Computed values

Ga$_2$Co$_2$Y (I4/mmm, #139) by DFT (r2SCAN) -> mean atomic volume 15.9 Å³ per atom
ordered RuNi$_3$Si$_{1.5}$Ge$_{0.5}$ (Pm, #6), +1% biaxial strain in the (100) plane by PET-MAD-S 1.6 (machine-learned potential) -> mean atomic volume 11.7 Å³ per atom
CdSbO2F (P21/m), -1% uniaxial strain along [010] by HSE06+D3 -> mean atomic volume 15.7 Å³ per atom
ordered Cs$_{1.5}$Rb$_{0.5}$IrClBr$_5$ (Pmm2, #25), at 8 GPa by DFT (r2SCAN) -> mean atomic volume 25.5 Å³ per atom
Ba3Ge2Si2 (Immm), at 3 GPa by DFT (PBEsol) -> mean atomic volume 26.7 Å³ per atom
CdCrO$_6$I (P$\bar{3}$1m, #162) by PET-OMat-S (machine-learned potential) -> mean atomic volume 13.2 Å³ per atom
AlW$_2$TiC$_2$ (P6$_3$/mmc, #194), -1.5% biaxial strain in the (0001) plane by DFT (r2SCAN) -> mean atomic volume 11.9 Å³ per atom
InAl$_5$P$_2$As$_4$ (P3m1, #156), +2% uniaxial strain along [1-100] by TM -> mean atomic volume 22.8 Å³ per atom
Cu8SnGe (P422), +0.5% uniaxial strain along [110] by DFT (PBEsol) -> mean atomic volume 14.0 Å³ per atom
Fe$_2$RhOsLa$_4$Si$_8$ (Cm, #8), +0.5% biaxial strain in the (001) plane by PET-OMat-S (machine-learned potential) -> mean atomic volume 18.7 Å³ per atom
ordered NiSn$_{0.25}$Si$_{0.75}$ (Cmm2, #35) by MACE-MPA-0 (machine-learned potential) (remark: doubtful: it relaxed to a cell whose proportions differ from the given one's by over 8%) -> mean atomic volume 12.8 Å³ per atom
Ge$_5$SnS$_5$Se (P3m1, #156), at 1.5 GPa by DFT (r2SCAN) -> mean atomic volume 21.2 Å³ per atom
Cr$_3$Mo$_2$C$_2$ (C2/m, #12) by hybrid DFT (HSE06) -> mean atomic volume 10.2 Å³ per atom
PdMgBN (P4/nmm, #129) by DFT (PBEsol) -> mean atomic volume 11.9 Å³ per atom
NbS (P$\bar{6}$m2, #187) by DFT (PBEsol) -> mean atomic volume 15.1 Å³ per atom; vs observed: volume 15.55 Å³/atom (diffraction)
IrSiP (Pmn21), -0.75% biaxial strain in the (010) plane by PET-OMat-S (machine-learned potential) -> mean atomic volume 15.3 Å³ per atom
SnHf$_2$SSe$_5$ (P3m1, #156) by r2SCAN+D3(BJ) -> mean atomic volume 25.0 Å³ per atom
MgCd3O4 (Cmmm), Imma order by DFT (r2SCAN) -> mean atomic volume 12.2 Å³ per atom
Mn3FePdNi3 (P4mm) by DFT (PBEsol) -> mean atomic volume 12.2 Å³ per atom
PdZrBa$_2$O$_6$ (Fm$\bar{3}$m, #225) by OFR2 -> mean atomic volume 13.5 Å³ per atom
OsTaTi$_2$ (P4/mmm, #123) by DFT (r2SCAN) -> mean atomic volume 16.1 Å³ per atom
Bi$_2$Pd$_3$Se$_2$ (C2/m, #12), +1.5% uniaxial strain along [001] by vdW-DF -> mean atomic volume 24.3 Å³ per atom
Co$_2$Ge (P$\bar{6}$2m, #189) by DFT (PBEsol) -> mean atomic volume 11.3 Å³ per atom
orthorhombic NiGe (Pnma) by DFT (r2SCAN) -> mean atomic volume 13.3 Å³ per atom; vs observed: volume 13.40 Å³/atom (diffraction)